compound, symmetry, case, method, theoretical band gap [eV], experiment
tetragonal ordered Sc0.5Al0.5N, P-4m2, -, PBEsol, 2.08, -
rhombohedral InGaS3, R3c, -, PBEsol+D3, 0.21, InGaS3 (P61): band gap = 2.73 eV (imaging spectroscopic ellipsometry)
TlInAl2Br8, P-1, -, B3LYP, 3.50, -
monoclinic ordered PbS0.25Se0.25Te0.5, C2/m, "(0 1 0) surface, t_film = 8.8 Å", r2SCAN, 1.25, -